{"compound": "InGa4AlN6", "space_group": "Cm", "system": "+1% biaxial strain in the (010) plane", "method": "GGA-PBEsol", "me* [m₀]": 0.16}
{"compound": "EuCo9In2", "space_group": "P4/mbm, No. 127", "method": "PBE+U", "a-axis lattice constant [angstrom]": 8.276, "cell length c [angstrom]": 4.932}
{"compound": "LaY3Pt4Bi4", "space_group": "Cm, No. 8", "system": "(001)-plane biaxial strain: +1.2%", "method": "PET-OMAD-S (machine-learned potential)", "average volume per atom [Å3/atom]": 25.5}
{"compound": "InCu7O4", "space_group": "C2/m, No. 12", "system": "uniaxially strained by -1% along [001]", "method": "LDA", "me* [m₀]": 0.23}
{"compound": "CsCl-type zirconium cobalt", "method": "revTPSS", "DOS within ~0.2 eV of EF [states/eV per atom]": 0.683, "mean Fermi speed [10⁵ m/s]": 4.799, "spin polarization P close to the Fermi level [%]": 60.29, "largest atomic spin magnetic moment [μB]": 1.160}
{"compound": "Mg2MnRhNi4C2", "space_group": "I4/mmm, No. 139", "method": "PET-OMat-S (machine-learned potential)", "remark": "not the ground state", "GH [GPa]": 84.02, "E_Hill [GPa]": 216.3, "second-order elastic constant C11 [GPa]": 255.5, "second-order elastic constant C12 [GPa]": 141.0, "second-order elastic constant C13 [GPa]": 87.29, "second-order elastic constant C33 [GPa]": 387.5}
{"compound": "Sn2Ge7Pb3", "space_group": "P3m1, No. 156", "method": "MACE-MPA-0 (machine-learned potential)", "lowest q = 0 optical phonon frequency ν_opt (minus sign if imaginary) [cm-1]": 17.18}
{"compound": "LiSbSe2", "system": "isolated sheet, -1% equibiaxial in-plane strain", "method": "HSE06+D3(BJ)", "remark": "doubtful: the step to a band edge, which was taken from another method's bands, may not hold here", "vacuum work function [eV]": 4.47}
{"compound": "MgGeN2", "space_group": "R3m", "system": "+0.8% biaxial strain in the (0001) plane", "experiment": "MgGeN2 (Pna21): band gap = 4.28 eV (film, optical transmittance)", "method": "PBE0@PBE", "calculated minimum direct band gap [eV]": 2.043}
{"compound": "Mo2S2SeTe", "space_group": "P3m1, No. 156", "system": "(0001)-plane biaxial strain: +1.2%", "method": "HSE06", "calculated minimum direct band gap [eV]": 0.517}
{"compound": "AgGaSeTe", "space_group": "P4/mmm, No. 123", "method": "PBE+D4", "ΔEf [eV per atom]": -0.18}
{"compound": "rock-salt strontium oxide", "space_group": "Fm-3m, No. 225", "experiment": "Poisson's ratio = 0.235 (isotropic average of measured elastic constants), longitudinal speed of sound = 5.77 km/s (rock salt, polycrystal), transverse speed of sound = 3.435 km/s (rock salt, single crystal, 298 K, Hill average from single-crystal constants, ultrasonic pulse), Debye temperature = 437.8 K (rock salt, 298 K, from elastic constants, Hill average of single-crystal elastic constants, ultrasonic pulse)", "method": "GGA-PBEsol", "ν_VRH": 0.238, "vL (polycrystal) [km/s]": 5.834, "polycrystalline transverse sound velocity [km/s]": 3.420, "Debye temperature (elastic) [K]": 439.7}
{"compound": "half-Heusler MgAuSn", "space_group": "F-43m", "system": "+1.2% uniaxial strain along [110]", "experiment": "unstrained MgAuSn (F-43m): volume = 21.95 Å³/atom (diffraction)", "method": "PBE+D3", "average volume per atom [Å3/atom]": 22.9}
{"compound": "InAlP2", "space_group": "R3m", "system": "at 8 GPa", "experiment": "Al0.5In0.5P (alloy, F-43m): smallest direct gap = 2.69 eV (film, 5 K)", "method": "GGA-PBEsol", "calculated E_gap [eV]": 1.07}
{"compound": "HgBi2", "space_group": "P6/mmm", "method": "GGA-PBE", "remark": "without LO-TO splitting", "highest phonon wavenumber at q = 0 (without LO–TO splitting) [cm-1]": 82}
{"compound": "SrCaPb2O6", "space_group": "P4/mmm, No. 123", "method": "SevenNet-l3i5+D3(BJ) (machine-learned potential)", "remark": "without LO-TO splitting", "highest phonon wavenumber at q = 0 (without LO–TO splitting) [cm-1]": 643}